DFT results

crystal & symmetry & case & method & calculated energy gap [eV] & measured \\
\hline
orthorhombic mercuric oxide & - & - & HSE06+D3 & 2.59 & band gap = 2.19 eV (powder, photoconductivity) \\
HfPr$_{2}$N$_{2}$S$_{2}$ & I4/mmm & - & TASK & 0.00 & - \\
TiRb$_{2}$ClBr$_{5}$ & I4mm & - & DFT (PBEsol) & 1.38 & - \\
LuMg$_{5}$ & P4/mmm & - & HSEsol & 0.00 & - \\
thortveitite-type indium disilicate & - & at 10 GPa & LC-ωPBE & 10.47 & - \\
ZnHg$_{2}$MgTe$_{4}$ & Pmm2 & -3% strain applied along the [001] axis & hybrid DFT (HSE06) & 1.18 & - \\
barium cuprate & Cmmm & +0.8% strain applied along the [010] axis & DFT (PBEsol) & 0.00 & - \\
ZnBe$_{3}$Te$_{3}$S & Imm2 & Cm ordered phase, 42% dissimilar pairs & hybrid DFT (HSE06) & 2.56 & - \\
Zn$_{3}$Be$_{2}$SSe$_{4}$ & I-4m2 & - & evGW@r2SCAN & 3.64 & - \\
NiPd$_{2}$Cu$_{2}$Co$_{3}$ & P-4m2 & keeping the Co$_{3}$Pt$_{2}$Pd$_{2}$Ni lattice & DFT (PBEsol) & 0.00 & - \\
carbon diselenide & P4$_{2}$/mnm & initialized in the P42/mnm phase & rVV10 & 1.92 & - \\
NiTiSi$_{4}$ & F222 & - & DFT (LDA) & 0.00 & - \\